Computed values

Formula & Symmetry & Case & Functional & Remark & Ionization potential [eV] & measured \\
\hline
In3GaTe4 & I-42m & (100) surface, 4.1 Å film & DFT (PBE) & - & 4.9 & - \\
chalcopyrite zinc tin phosphide(110) slab & I-42d & 7.9 Å film & DFT-LDA & - & 5.3 & ZnSnP2 (I-42d): ionisation energy 5.2 eV \\
HgCd2Te3(100) slab & I-4m2 & 9.4 Å film & DFT (PBE) & - & 5.2 & - \\
SiGeC2(100) slab & P-4m2 & 11.0 Å film, hydrogen-capped & r2SCAN meta-GGA & - & 4.8 & - \\
diamond-cubic Ge & Fd-3m & (001) surface, 7.2 Å film, hydrogen-capped & DFT (PBE) & - & 5.0 & - \\
orthorhombic tin(II) selenide & Pnma & atomically thin sheet, 3 layers & DFT-LDA & - & 4.7 & SnSe (orthorhombic (GeS-type, Pnma)): ionisation energy 4.92 eV ((100) face, XPS secondary cut-off) \\
Ga2PAs(100) slab & Pmn2_1 & 7.9 Å film & DFT (PBE) & - & 5.2 & - \\
monoclinic Li2ZrO3 & C2/c & (010) surface, 9.1 Å film & HSE06@PBE & - & 6.7 & - \\
indium(III) antimonide (InSb) & - & thin (110)-oriented layer, about 9 Å thick & HSE06@PBE & - & 4.8 & - \\
cerussite (lead carbonate) & Pnma & (010) surface, 5.2 Å film & DFT (PBE) & - & 6.6 & - \\
Au4N3F3(100) slab & C2 & 9.0 Å film & DFT (PBE) & - & 6.0 & - \\
Ga2CaGeTe(11-20) slab & P6_3mc & 8.5 Å film & DFT (PBE) & - & 4.0 & - \\
AlBN2(11-20) slab & P3m1 & 7.1 Å film & HSE06@PBE & - & 5.8 & - \\
Zn2STe(11-20) slab & P3m1 & 6.1 Å film & DFT (PBEsol) & - & 5.6 & - \\
paratellurite (tellurium dioxide) & - & (001) surface, 7.4 Å film & PBE+D3(BJ) & - & 6.4 & - \\
rhombohedral tungsten disulphide & - & atomically thin sheet, 3 layers & LDA+SOC & doubtful & 5.2 & WS2 (R3m): ionisation energy 5.74 eV (film, 1 layer) \\
W2Se3S & - & atomically thin sheet & r2SCAN meta-GGA & doubtful & 5.3 & - \\
scheelite-type hafnium germanate(001) slab & - & 10.4 Å film & DFT (PBEsol) & - & 7.6 & - \\
ZnHgSeTe(11-20) slab & P3m1 & 4.3 Å film & HSE06 hybrid DFT & - & 6.1 & - \\
wurtzite cadmium telluride(10-10) slab & - & 16.2 Å film & HSE06@PBE & - & 5.7 & CdTe (phase not stated): ionisation energy 5.78 eV (p-type, quoted as hole affinity) \\
In2PAs(11-20) slab & P3m1 & 6.3 Å film & DFT (PBEsol) & - & 5.4 & - \\
B1 aluminum nitride(001) slab & - & 6.1 Å film & DFT-LDA & - & 5.1 & AlN (P63mc): ionisation energy 9.5 eV (air-exposed epitaxial film, unchanged after sputter and anneal, synchrotron ARUPS) \\
thortveitite-type indium disilicate(110) slab & - & 5.2 Å film & HSE06@PBE & - & 8.6 & - \\
CuSrSb(11-20) slab & P6_3/mmc & 4.5 Å film & r2SCAN meta-GGA & - & 3.9 & - \\
ZnCdSe2(11-20) slab & P3m1 & 8.2 Å film & r2SCAN+D3(BJ)-ATM & - & 6.1 & - \\
ferroelectric orthorhombic hafnium dioxide(100) slab & - & 10.5 Å film & DFT (PBEsol) & - & 7.2 & - \\
SnSiO4(010) slab & Cmmm & 16.3 Å film & r2SCAN meta-GGA & - & 7.4 & - \\
AlGa2As3(100) slab & Imm2 & 10.2 Å film & vdW-DF-C09 & - & 5.0 & - \\
Al2GaP3 & - & thin (010)-oriented layer, about 12 Å thick ({110} on the underlying cubic axes), with Sb for the outermost P & HSE06@PBE & - & 4.5 & - \\
InLuO3(100) slab & C2/m & 11.7 Å film & DFT (PBE) & - & 6.2 & - \\
Sn2CGe(100) slab & Pmn2_1 & 7.8 Å film & DFT (PBEsol) & - & 4.5 & - \\
BC15 & - & atomically thin sheet, close pair & HSE06+D3(BJ) & - & 6.4 & - \\